Calculated properties

Calculations on CaNi₃₅Zn₄₄ (P-1) with r2SCAN yield a density of 8.45 g/cm³, an energy above competing phases of 26 meV/atom, a cohesive energy of 3.10 eV/atom and a states at Fermi level of 0.28 per eV per atom. With r²SCAN+rVV10, we obtain for Y₂GaS (Cmcm) a net moment of 0.00 μB/atom. With r2SCAN, we obtain for BaSrZrNbO₆ (P3) an energy of formation of -3.34 eV/atom. Calculations on Ca₄Mg₃Zn₈Os(CO₃)₁₆ (R-3) (treated as non-magnetic) with r2SCAN yield an energy of formation of -1.84 eV/atom. With r2SCAN, we obtain for a (0001)-oriented surface of HfPbB (P-3m1) a surface energy of 0.14 J/m2. Calculations on Mo₃NiB₃ (Cmcm) with r2SCAN yield an energy of formation of -0.51 eV/atom. With r²SCAN+rVV10, we obtain for W₃SeS₅ (Cmc2₁) an energy of formation of -0.86 eV/atom. Calculations on Ta4Bi (P4/nmm) with r2SCAN yield a net moment of 0.00 μB/atom. Calculations on KSiTe₂ (P-42₁c) with r²SCAN+rVV10 yield a volume of 36.7 Å³/atom. Calculations on a (011)-oriented surface of Cu₁₅Cd₈InSi₈Te₈S₂₄ (P1) with r2SCAN yield a surface energy of 0.34 J/m2. Calculations on a (010)-oriented surface of Ca₂AgReO₆ (P2₁/c) with r2SCAN yield a surface energy of 0.71 J/m2. Calculations on Pt₄Zn₁₁Al (P-42m) with r2SCAN yield a net moment of 0.00 μB/atom. With r2SCAN, we obtain for Ti5Si2N8 (P-3m1) an energy of formation of -1.65 eV/atom. Calculations on Hg₃SiS₂F₆ (P-3m1) with HSE06+D3 yield a computed band gap of 4.42 eV. Calculations on Ag₂HgSnTe₄ (P-42m) (face: (1 0 0)) with r²SCAN+rVV10 (remark: with most of the surface rearranged) yield a flatness of the equilibrium shape of 1.22, an elongation of the equilibrium shape of 1, a formation energy of a 5 nm particle of -0.034 eV per atom and a share of the equilibrium shape on {100} of 0.0 %. With HSE06, we obtain for Rb₃YTeO₆ (R-3c) a computed band gap of 3.97 eV. With r2SCAN, we obtain for Li2Ni2Ga2Ge (R3m) a computed band gap of 0.00 eV. With r2SCAN, we obtain for strontium pyrotantalate (Sr₂Ta₂O₇) (Fd-3m) a volume of 13.7 Å³/atom. As measured, Sr2Ta2O7 (Cmc21) has a volume of 13.84 Å³/atom (diffraction). Calculations on Li₂MgBr₄ (Fmmm) with r²SCAN+rVV10 yield an energy of formation of -1.70 eV/atom. With r2SCAN, we obtain for Mg₂InN (P6₃/mmc) a volume of 16.9 Å³/atom. Calculations on Nb₃MoN₅ (Cm) with r2SCAN yield a largest atomic moment of 0.46 μB, a magnetisation of 0.00 T, a size of the spin polarisation at Fermi level of 0.00 % and a lead of parallel spins over the best other order of -18 meV per magnetic atom. Calculations on Hg2Al4SnSiAs8 (C2) with G0W0 with spin-orbit coupling yield a computed band gap of 1.47 eV. Calculations on Ba₅Zn₂(BO₃)₄F₂ (C2/c) with r2SCAN yield a volume of 14.5 Å³/atom. Calculations on Cs₂BaZn₄Ga₄Sb₈O₃₂ (P-4) with HSE06 yield a computed least direct gap of 3.53 eV. Calculations on a (110)-oriented surface of Rb₃₂HfTi₇O₃₂ (P1) with r2SCAN yield a surface energy of 0.34 J/m2. Calculations on SrZrRu₃Sn₂ (P4/nmm) with r²SCAN+rVV10, with faces that a learned potential relaxed and DFT didn't yield a formation energy of a 5 nm particle, from slabs that a learned potential relaxed and DFT didn't of -0.297 eV per atom. With r2SCAN, we obtain for Zr₃O (P321) a mean surface energy of the equilibrium shape of 1.37 J/m², a share of the equilibrium shape on its main form of face of 45 %, a flatness of the equilibrium shape of 2, an elongation of the equilibrium shape of 1, a sphericity of the equilibrium shape of 0.85 and a formation energy of a 5 nm particle of -1.226 eV per atom. Calculations on lanthanum tantalate (LaTaO₄) (Pbcm) with r2SCAN yield an energy of formation of -3.50 eV/atom. Calculations on Mg₈CdMo₁₅O₃₂ (Cm) with r²SCAN+U yield a bulk modulus of 153 GPa. With r²SCAN+rVV10, we obtain for Al₂AsSCl (Pmm2) an energy of formation of -0.92 eV/atom. Calculations on the (010) surface of BaSiN2 (Cmce) with r2SCAN yield an adsorption energy of N2 by r2SCAN of -0.17 eV, an adsorption energy of NH3 by r2SCAN of -0.56 eV and an adsorption energy of N2 less that of NH3 by r2SCAN of 0.39 eV. Calculations on B1 zinc oxide with r2SCAN yield a density of 6.94 g/cm³, an energy above competing phases of 102 meV/atom and a cohesive energy of 3.66 eV/atom. In the lab, it shows a density of 6.91 g/cm³ (rock salt). In the lab, ZnO (P63mc) shows a cohesive energy of 728.18 kJ/mol, or 3.7735 eV per atom (enthalpy of atomisation at 298.15 K).